Calculated properties

CsAgO (I4/mmm) was studied in r2SCAN+rVV10, where its average volume per atom equals 26 Å^3/atom. Measurements on it find a volume of 26.96 Å³/atom (diffraction).